Calculated properties

Crystal & Symmetry & Case & Method & Remark & Result & experiment \\
\hline
Y2Pt2Te5 & C2/m & - & r2SCAN+rVV10 & - & formation energy -1.03 eV/atom & - \\
Rh$_{2}$GeS$_{5}$ & C2, monoclinic & - & r2SCAN+rVV10 & - & volume 19.3 Å³/atom & - \\
LaZrO$_{2}$ & P3, trigonal & - & r2SCAN meta-GGA & - & volume 16.8 Å³/atom & - \\
Be2SiO4 & P21/m & - & r2SCAN meta-GGA & - & magnetic moment 0.00 μB/atom & - \\
Sc$_{3}$In$_{3}$(NO$_{3}$)$_{2}$F$_{16}$ & P$\bar{1}$, triclinic & - & r2SCAN meta-GGA & - & shear modulus 20 GPa; Young's modulus 39 GPa & - \\
Cu$_{2}$CSe$_{3}$ & C2, monoclinic & - & r2SCAN+rVV10 & - & magnetic moment 0.00 μB/atom & - \\
LiAg2AsO4 & P-42c & - & r2SCAN meta-GGA & - & electronic permittivity by r2SCAN 4.10 & - \\
Mg$_{2}$Sc$_{2}$O$_{5}$ & C2/m, monoclinic & - & r2SCAN meta-GGA & - & density 3.62 g/cm³; energy above competing phases 66 meV/atom; cohesive energy 6.25 eV/atom & - \\
BiNbO3 & Pmma & - & r2SCAN+rVV10 & - & volume 16.5 Å³/atom & - \\
Pt2TeSe4 & P3m1 & - & r2SCAN+rVV10 & - & volume 22.4 Å³/atom & - \\
ScAlSiO5 & Pna21 & - & r2SCAN meta-GGA & - & formation energy -3.33 eV/atom & - \\
Ca$_{2}$MoCu & P4/nmm, tetragonal & - & r2SCAN meta-GGA & the magnetic order is undecided & magnetic moment 0.11 μB/atom & - \\
SrFeVO$_{5}$ & C2/c, monoclinic & - & r2SCAN+U & - & shear modulus 31.7 GPa; Young's modulus 86.2 GPa & - \\
FeCoAl$_{2}$ & P4/mmm, tetragonal & j: 0.7, double counting: fixed, bands: r2scan, kelvin: 600 & r2SCAN+DMFT at 600 K with J = 0.7 eV and a fixed double counting & - & magnetic ions' share of the states at the poorer edge of the gap by DMFT, taken as 0 if there is no gap or a wide band sets it 0.00 % & - \\
V$_{2}$O$_{5}$ & P4/n, tetragonal & - & r2SCAN meta-GGA & - & volume 12.8 Å³/atom & V2O5 (Pmmn): volume = 12.80 Å³/atom (292 K, diffraction) \\
Ti3Mn4AlH & Pmmm & - & r2SCAN meta-GGA & - & magnetic moment 0.90 μB/atom & - \\
CoAuTe$_{4}$ & P2/m, monoclinic & - & r2SCAN+rVV10 & the magnetic order is undecided & largest atomic moment 0.19 μB; magnetisation 0.01 T; size of the spin polarisation at Fermi level 42 %; lead of parallel spins over the best other order 0.5 meV per magnetic atom & - \\
K$_{7}$Ti$_{8}$Te$_{16}$(11$\bar{2}$0) slab & R$\bar{3}$m, rhombohedral & - & r2SCAN+rVV10 & - & surface energy 0.40 J/m2 & - \\
CoOF & Pmmn, orthorhombic & - & r2SCAN+U+rVV10 & - & magnetic moment 0.00 μB/atom & - \\
BiPt$_{3}$O$_{4}$(211) slab & Pm$\bar{3}$n, cubic & - & DFT (PBEsol) & perhaps lowered by a distortion & surface energy 0.41 J/m2 & - \\
Mg$_{3}$ScN$_{3}$ & Pmma, orthorhombic & - & r2SCAN meta-GGA & - & density 2.98 g/cm³; energy above competing phases 145 meV/atom; cohesive energy 4.50 eV/atom & - \\
Cs$_{2}$Au$_{2}$CdBi$_{2}$ & C2/m, monoclinic & - & r2SCANh & - & magnetic moment 0.00 μB/atom & - \\
Ni$_{3}$Te$_{4}$ & C2/m, monoclinic & - & r2SCAN+rVV10 & - & volume 20.0 Å³/atom & - \\
CaCoN & P4$_{2}$/mmc, tetragonal & - & r2SCAN meta-GGA & - & density 4.20 g/cm³; energy above competing phases -21 meV/atom; cohesive energy 4.58 eV/atom & - \\